Calculated properties

Q: What does DFT (PBE) give for ZnSnO$_{3}$ (zinc metastannate) [R3c, rhombohedral] (+3% biaxial strain in the (0001) plane, other dimensions held)?
A: The lowest zone-center optical phonon frequency (negative if imaginary) is 80.26 cm-1.

Q: What does DFT-LDA give for zinc-blende aluminum arsenide [F-43m, cubic] (-4.5% biaxial strain in the (001) plane)?
A: The calculated VBM–CBM gap is 1.0 eV.
Experiment gives unstrained AlAs (F-43m) a band gap of 2.16 eV (298 K).

Task: estimate the r2SCAN meta-GGA result for EuGeN$_{2}$ [P3m1, trigonal] (+2.4% uniaxial strain along [1-100]).
Answer: mean Fermi speed 1.416 10⁵ m/s and maximum atom-resolved spin moment 6.309 μ_B

Q: What does PET-MAD-S 1.6 (machine-learned potential) give for famatinite-type Cu$_{3}$AsSe$_{4}$ (-1.5% uniaxial strain along [100])?
A: The ΔE vs. the undeformed cell is 0.584 meV atom⁻¹ and the uniaxial stress σ (positive in tension) is -0.618 GPa.

Task: estimate the AM05 result for TiWO$_{5}$ [C2, monoclinic] (on the lattice of HfWO5) (remark: doubtful).
Answer: average electron effective mass 1.55 mₑ

Q: What does DFT-LDA give for KBBF (KBe2BO3F2) [R32]?
A: The hole conductivity effective mass (directional harmonic mean) is 2.596 mₑ.

Q: What does r2SCAN+D3(BJ) give for nevskite (bismuth monoselenide) [P-3m1, trigonal] (+0.5% biaxial strain in the (0001) plane)?
A: The average volume per atom is 30 Å³/atom.
Experimentally, unstrained BiSe (Fm-3m) has a volume of 26.87 Å³/atom (diffraction).

Task: estimate the PW91 result for CdPbTe$_{2}$ [R3m, rhombohedral].
Answer: E$_{form}$ -0.3 eV/atom

Q: What does rev-vdW-DF2 give for AuO$_{2}$F$_{6}$ [P-1, triclinic] (-3% uniaxial strain along [100])?
A: The ΔE vs. the undeformed cell is 1.215 meV atom⁻¹ and the uniaxial stress σ (positive in tension) is -0.770 GPa.

Q: What does AM05 give for Ba$_{3}$PbNb$_{2}$O$_{9}$ [P6$_{3}$/mmc, hexagonal] (-0.5% biaxial strain in the (0001) plane)?
A: The calculated minimum direct band gap is 2.855 eV.

Task: estimate the r2SCAN meta-GGA result for InAlB$_{2}$N$_{4}$ [Pm, monoclinic].
Answer: shortest B–neighbor distance in the first coordination shell 1.461 Å and longest B–neighbour distance in the first coordination sphere 1.540 Å

Task: estimate the DFT (PBEsol) result for La$_{8}$N$_{4}$S$_{3}$Se$_{3}$ [Pm, monoclinic].
Answer: average electron effective mass 0.87 mₑ

Q: What does PBE+D3(BJ) give for SnPtS$_{2}$Se$_{2}$ [C2/m, monoclinic]?
A: The average volume per atom is 21 Å³/atom.

Q: What does DFT-LDA give for Sc$_{4}$CuAgAl$_{2}$ [P4/mmm, tetragonal] (+2% biaxial strain in the (001) plane)?
A: The DOS within ~0.2 eV of E$_{F}$ is 0.891 states/eV per atom, the ΔE vs. the undeformed cell is 3.596 meV atom⁻¹ and the average in-plane normal stress (+ tensile, − compressive) is 1.605 GPa.

Q: What does MACE-MPA-0 (machine-learned potential) give for LaLuTa$_{2}$O$_{8}$ [P2, monoclinic] (remark: without LO-TO splitting)?
A: The highest Γ-point phonon frequency is 772 cm-1.

Q: What does r2SCAN meta-GGA give for tetragonal Mo2B [I4/mcm] (+1% biaxial strain in the (001) plane)?
A: The DOS within ~0.2 eV of E$_{F}$ is 0.681 states/eV per atom, the ΔE vs. the undeformed cell is 3.857 meV atom⁻¹ and the average in-plane normal stress (+ tensile, − compressive) is 5.071 GPa.

Task: estimate the DFT (PBEsol) result for ScAlN2 [P4/mmm].
Answer: elastic constant C$_{33}$ 405.0 GPa and elastic constant C$_{44}$ 201.4 GPa

Task: estimate the rSCAN result for Sn$_{2}$TiS$_{3}$Se$_{3}$ [P3m1, trigonal] (remark: doubtful: it includes the strain energy of another functional's geometry).
Answer: E$_{form}$ -0.7 eV/atom

Q: What does DFT-LDA give for CuAlSiSe$_{4}$ [I-4, tetragonal] (remark: doubtful)?
A: The hole conductivity effective mass (directional harmonic mean) is 0.380 mₑ.

Q: What does DFT-LDA give for In$_{5}$Ga$_{3}$P$_{3}$Sb$_{5}$ [Pm, monoclinic] (remark: doubtful: it includes the strain energy of another functional's geometry)?
A: The E$_{form}$ is -0.1 eV/atom.

Task: estimate the DFT (PBEsol) result for Si3GeO8 [R-3] (-1.5% biaxial strain in the (0001) plane).
Answer: lattice constant a 6.370 Å, length of lattice vector c 7.727 Å, mass density 5.226 g cm⁻³, mean distance to the closest neighbouring atom 1.799 Å, shortest Si–neighbor distance in the first coordination shell 1.777 Å and longest Si–neighbour distance in the first coordination sphere 1.839 Å

Q: What does PET-OMAD-S (machine-learned potential) give for SnSi$_{2}$Ge$_{3}$ [I-4m2, tetragonal] (+1.5% biaxial strain in the (001) plane)?
A: The ΔE vs. the undeformed cell is 3.084 meV atom⁻¹ and the average in-plane normal stress (+ tensile, − compressive) is 1.365 GPa.

Q: What does MACE-MPA-0 (machine-learned potential) give for Pb2TeS [R-3m] (+1% uniaxial strain along [11-20])?
A: The ΔE vs. the undeformed cell is 0.426 meV atom⁻¹ and the uniaxial stress σ (positive in tension) is 0.441 GPa.

Task: estimate the DFT-LDA result for a nanosheet of NbS$_{2}$ (niobium disulphide).
Answer: vacuum work function 6.3 eV